Simulation summary

- LiCoSc₂ [Fm3̄m], neutral Sc-site vacancy (VSc), 32-atom cell, from the pure elements: r²SCAN+rVV10 formation energy 2.30 eV
- TaVC₂ [R3̄m], Ta-site Ti (Ti_Ta), 1 in 7: DFT-r2SCAN substitution energy -0.97 eV
- ZrSnSe4 [P2/m], sheet, 2 layers: optB88-vdW theoretical band gap 0.00 eV
- bcc elemental iron, neutral N in an interstitial position (Nᵢ), 32-atom cell, from the pure elements: DFT-PBE formation energy 0.29 eV
- Al8Te2Se3S3 [Cm], sheet, 1 layer: r²SCAN+D3(BJ) (remark: doubtful) ionization energy 5.46 eV
- perovskite barium zirconium trisulfide: HSE06@PBE theoretical band gap 2.04 eV; vs measured: band gap 1.81 eV (distorted perovskite, ceramic, 300 K, photoluminescence)
- HCdOCl [P6₃mc], (112̄0) surface, 5.5 Å film: DFT (LDA) (remark: doubtful: it includes the strain energy of another functional's geometry) surface energy 0.62 J/m²
- Sn₂Pb₂Ge₄SeS₇ [Cm]: GLLB-SC hole mass (harmonic mean over directions) 0.788 m_e
- Cd2Zn3S4Se [R3m]: PET-OMat-S+D3(BJ) (machine-learned potential) (remark: without LO-TO splitting) highest zone-center phonon 335 cm⁻¹
- AuCu3-type LuPd₃, neutral Lu antisite on the Pd site (LuPd), 32-atom cell: DFT-PBEsol mean outward shift of the defect site's first shell of neighbours 0.047 Å, largest shift of a host atom 0.190 Å
- Ge₅Si [Imm2], neutral Si self-interstitial (Siᵢ), under -0.75% of biaxial strain in the (001) plane, 54-atom cell: DFT (LDA) theoretical gap between filled and empty levels 0.000 eV
- Sb₄S₃SeTe₂ [Pm]: r²SCAN+D4 hole mass (harmonic mean over directions) 0.153 m_e
- BaH₂ (barium dihydride) [Pnma]: HSEsol theoretical smallest direct gap 4.249 eV
- luzonite-type InGa₃As₄, neutral In-site vacancy (VIn), 32-atom cell, from the pure elements: DFT-PBEsol (remark: doubtful) formation energy 3.09 eV
- Ge₂SiN₄ [P2₁/m], neutral Si antisite on the Ge site (SiGe) (site 2 of 2), 28-atom cell, from the pure elements: DFT (LDA) (remark: doubtful: it includes the strain energy of another functional's geometry) formation energy -2.41 eV
- K₂AgBiSb₂ [P4̄m2], Bi-site Ge (GeBi), 1 in 4: DFT-PBE substitution energy 0.01 eV
- LiCl (lithium chloride), (110) thin film, about 7 Å thick, with Na for the outermost Li: DFT-PBEsol theoretical smallest direct gap 4.560 eV
- LuNiP [F4̄3m], (110) surface, 8.2 Å film: DFT-HSE06 (remark: doubtful: the step to a band edge, which was taken from another method's bands, may not hold here) theoretical band gap 0.25 eV
- RuAl₂B₆ [R3̄m], neutral Al-site vacancy (VAl), 36-atom cell, from the pure elements: DFT-r2SCAN formation energy -2.12 eV
- Ti₄C₃N [R3̄m]: MACE-MPA-0 (machine-learned potential) formation energy -1.12 eV per atom
- CoAgSn₂ [Pmn2₁], (010) surface, 13.8 Å film: WC (remark: doubtful: it includes the strain energy of another functional's geometry) surface energy 0.89 J/m²
- HfTiO4, (001) film, about 7 Å thick (on the ordered crystal's own axes): optB86b-vdW+U ionization energy 7.36 eV
- FePTe₃ [R3̄], two-dimensional (2D) nanosheet, 1 layer: rev-vdW-DF2 cleavage energy 0.47 J/m²
- VSnH [P-6m2], (11-20) surface, 6.5 Å film: revPBE theoretical band gap 0.00 eV
- GeBiSb₃Te₇ [P3m1]: rev-vdW-DF2 formation energy -0.15 eV per atom
- Ga₂AlN₃ [Imm2], (010) surface, 9.5 Å film: DFT-r2SCAN electron affinity 3.69 eV
- InYAl₂N₄ [P4̄2m], neutral Y-site vacancy (VY), 32-atom cell, from the pure elements: DFT-PBEsol formation energy 8.29 eV
- In₄As₃P [P4̄3m], As-site Ge (GeAs), 1 in 12: DFT-PBEsol (remark: doubtful: it includes the strain energy of another functional's geometry) substitution energy 1.11 eV
- MnP-type NiSi [Pnma]: DFT-PBE formation energy -0.47 eV per atom; vs measured: formation enthalpy -86.3 kJ/mol
- Al2NP [P3m1], (11-20) surface, 8.7 Å film: r²SCAN+D4 theoretical band gap 1.52 eV
- MgCdSn₂O₆ [R3], neutral Cd-site vacancy (VCd), 40-atom cell: DFT-r2SCAN net spin moment of the cell 2 μB, largest spin moment on one atom 0.350 μB
- Na₆Cl₅Br [P2/m], neutral Na-site vacancy (VNa) (site 4 of 4), 24-atom cell: DFT-PBE net spin moment of the cell 1 μB, largest spin moment on one atom 0.179 μB